First-principles data

Compound	Symmetry	System	Functional	Remark	Result	measured
+0%-strained GaN heterostructure with four AlN and then two GaN monolayers, a top layer of NbN and indium in plane 2 of the channel	-	-	our DFT code (LDA)	planes in order from the GaN	areal carrier density 6.58 10¹²/cm²; average barrier height 1.57 eV; minimum nitride-plane buckling Δz_min 0.55 Å; depth of the confined electron gas 3.56 Å; energy difference between subbands 0.808 eV	-
Si: silicon with 1 C added and 3 Si removed, in charge state −2, structure 451ec9	-	-	our DFT code (PBEsol)	-	ΔE vs. initial structure -0.38 eV	-
hexagonal HoAl2	P6/mmm	-	r²SCAN	-	crystal density 5.92 g/cm³; electronic DOS g(E_F) 0.361 per eV per atom	HoAl2 (Fd-3m): density 6.095 g/cm³ (X-ray density)
hexagonal BaAgSb	P63/mmc	-	r2SCAN+rVV10	-	V/N 31.2 Å³/atom	volume 30.99 Å³/atom (diffraction)
ZnTe, doped with 10^18.2 cm⁻³ As, grown at 250 °C with anion share 0.23 and 10^−1 bar of hydrogen, annealed at 250 °C	-	-	our DFT code (r2SCAN)	-	common logarithm of the number of holes per cubic centimeter 18.05; chemical potential excess over saturation -0.189 eV	-
MoTe2 containing 10^20.46 Nb atoms/cm³, grown at 800 °C and anion richness 0.4 (0 = anion-poor, 1 = anion-rich)	-	-	HSE06 defect energies with mass action	an upper limit	compensating charge density (log10 of the value in cm⁻³) 12	-
CdAlBr3Cl	P-1	(001) surface	HSE06, with the vacuum from r2SCAN+rVV10	-	HSE06 ionisation potential (IP) 6.62 eV; hybrid-functional (HSE06) electron affinity at the most stable facet 3.04 eV	-
monoclinic TlPb2BrCl6	P21/m	-	G0W0 from r2SCAN	-	calculated G0W0 band gap 3.36 eV	-
Ba2Rh5B4	Fddd	(012) surface	r²SCAN	-	vacuum work function 2.70 eV	-
cubic calcium polonide	F-43m	-	HSE06	-	calculated band gap 2.97 eV	-
orthorhombic VRh	Cmmm	double counting: fixed, kelvin: 600	PBEsol+DMFT at 600 K with a fixed double counting	-	magnetic-ion share of the DMFT DOS at the gap edge where that share is smaller (0 if gapless or if a wide band sets the gap) 0.0 %	-
tetragonal Th2Ir2Pb	P4/mbm	-	r²SCAN	-	crystal density 14.85 g/cm³; decomposition energy (negative if stable) -4 meV per atom; E_coh 6.65 eV/atom; electronic DOS g(E_F) 0.49 per eV per atom	-
SnSe containing 10^18.8 Na atoms/cm³, grown at 300 °C and anion richness 1 (0 = anion-poor, 1 = anion-rich)	-	-	VASP (PBEsol)	an upper limit	compensating charge density (log10 of the value in cm⁻³) 12	-
orthorhombic Ho2Ni2In	Cmmm	-	r²SCAN	-	formation energy per atom -0.57 eV/atom	-
tetragonal La3Fe2Si2Se	I4/mmm	-	r²SCAN	-	maximum local magnetic moment 2.45 Bohr magnetons; saturation magnetisation μ_0M_s 0.00 T; absolute spin polarisation at the Fermi level 0.0 %; ferromagnetic stabilization energy relative to the lowest competing magnetic order -131 meV per magnetic atom	-
tetragonal Hf2GaSb3 (111)	P-4m2	-	r2SCAN+rVV10	-	vacuum work function 4.48 eV	-
rhombohedral AcPaO4 (10-17)	R-3m	-	r2SCAN+rVV10	-	specific surface energy 1.09 J/m²	-
rhombohedral LiSbTeO6	R3	-	HSE06	-	calculated band gap 3.31 eV	-
cubic Lu4ON3	Pm-3m	-	PBE	-	formation energy per atom -2.05 eV/atom	-
Rh3Pt/Rh(111) system at a strain of −2% and a temperature of 220 °C	-	-	our DFT code (PBE)	-	d-band centre position E_d -2.05 eV; min. ΔE_ex with the 2nd layer 0.44 eV; E_ads(CO) -1.72 eV; C-O bond stretching frequency of CO in the on-top position 2043 cm-1; fractional coverage of CO 0.50 ML	-
cubic Ba2BiCoO6	Fm-3m	-	the learned potential PET-OMATPES, at its own relaxed structure and not DFT's	-	MLIP-relaxed volume 13.82 Å³/atom; MLFF-predicted E_form after MLFF relaxation -1.951 eV/atom; ΔE_MLIP vs. competing phases (all phases MLIP-relaxed) 82 meV per atom	-
rhombohedral HfP2S6	R3	-	vdW-DF3-opt2	-	formation energy per atom -0.68 eV/atom	-
tetragonal titanium diantimonide (110)	I4/mcm	-	PBE	-	specific surface energy 0.90 J/m²	-
trigonal W10NiC10	P3m1	-	r²SCAN	-	crystal density 14.93 g/cm³; E_coh 7.69 eV/atom; electronic DOS g(E_F) 0.147 per eV per atom	-
rhombohedral Co2CuGa4	R-3m	-	r²SCAN	-	total magnetic moment per atom 0.00 μ_B/atom	-
rhombohedral silver tantalate	R-3c	-	HSE06	-	calculated band gap 3.41 eV	-
orthorhombic boron oxyfluoride (120)	Pmn21	-	r2SCAN+D4	-	specific surface energy 0.21 J/m²	-
trigonal K2ThP2	P-3m1	-	r²SCAN	-	total magnetic moment per atom 0.00 μ_B/atom	-
BeB10C4	C2	-	r²SCAN	-	crystal density 2.59 g/cm³; decomposition energy (negative if stable) 131 meV per atom; E_coh 6.42 eV/atom	-
PbF2	Fm-3m	-	HSE06+D3	-	formation energy per atom -2.38 eV/atom	formation enthalpy -161.6 kcal/mol (β, 298 K)
NpO3F	Cm	-	r2SCAN+rVV10	-	formation energy per atom -2.66 eV/atom	-
GaAs doped to 10^16.4 cm⁻³ with zinc, grown at 600 °C in 10^−1 bar of hydrogen with the anion chemical potential a fraction 0.2 of the way from the anion-poor to the anion-rich limit, and subsequently annealed at 400 °C	-	-	VASP (PBEsol with hybrid band edges)	an upper limit	compensating charge density (log10 of the value in cm⁻³) 12	-